DFT results

| crystal | space group | case | lab value | functional | remark | result |
|---|---|---|---|---|---|---|
| Sn₂Pd₄ScY | R3̄m | (112̄0)-oriented surface, 4.6 Å thick film | - | r²SCAN+SOC | doubtful | density of states within about 0.2 eV of the Fermi level 0.444 states/eV per atom |
| TiCuTlTe₃ | P2₁/m | (010)-oriented surface, 7.8 Å thick film | - | r²SCAN+SOC | - | electron affinity 4.24 eV |
| W₂Nb | Fd3̄m | Y-on-Nb substitution, 1 out of 8 | - | WC | - | density of states within about 0.4 eV of the Fermi level 0.846 states/eV per atom |
| RuTaHf₂ | P4/mmm | Zr-on-Hf substitution, 1 out of 16 | - | PET-MAD-S 1.6 (machine-learned potential) | - | substitution energy 0.17 eV |
| Ir₂Ta₂La | I4/mmm | - | - | r²SCAN+rVV10+SOC | - | density of states within about 0.4 eV of the Fermi level 0.583 states/eV per atom |
| Ta₂N | P3̄1m | Ga-on-Ta substitution, with 5.56% gallium | - | r²SCAN+SOC | - | density of states within about 0.4 eV of the Fermi level 0.324 states/eV per atom |
| Ni₃PtFe₃ | I4mm | - | - | DFT-PBEsol | doubtful: it relaxed to a cell whose proportions differ from the given one's by over 8% | lowest optical phonon at the zone centre (negative if imaginary) 77.08 cm⁻¹ |
| Sn₃S₅Se | - | Bi-on-S substitution (site 2 of 2) in a sheet, 1 out of 20 | - | r²SCAN+D3(BJ) | - | net spin moment of the cell 1 μB; largest spin moment on one atom 0.306 μB |
| Cr₃W | Fm3̄m | (110)-oriented surface, 10.3 Å thick film | - | PBEsol+DMFT | - | calculated band gap 0.00 eV |
| Sc₂Te₃ | Immm | (010)-oriented surface, 14.4 Å thick film | - | vdW-DF-cx | doubtful: it includes the strain energy of another functional's geometry | surface energy 0.47 J/m2 |
| LaY2ScP4 | P2/m | Si substituting for P (next to 1 La, 2 Sc and 3 Y), 1 in 16 | - | DFT-PBEsol | - | substitution energy 2.40 eV |
| PbO₂ | - | (110) thin film, t ≈ 9 Å, outermost O atoms replaced with Se | - | hybrid DFT (HSE06) | - | calculated band gap 1.39 eV |
| IrCr₅ | P4/mmm | neutral vacant Ir site, chromium-rich, 24 atoms/cell | - | DFT (r2SCAN) | doubtful | defect formation energy 1.65 eV |
| Al₂InSb₃ | C2 | (100)-oriented surface, 13.3 Å thick film | - | DFT (r2SCAN) | - | surface energy 0.55 J/m2 |
| MoCaO₄ | C2/m | - | MoCaO4 (I41/a): band gap = 4.76 eV (single crystal, optical absorption edge) | hybrid DFT (HSE06) | - | calculated widest gap near the Fermi level 5.669 eV; calculated gap between filled and empty levels 5.669 eV |
| HfTiIr4Zn2 | I-4m2 | - | - | MACE-MPA-0 (machine-learned potential) | - | energy of formation -0.65 eV/atom |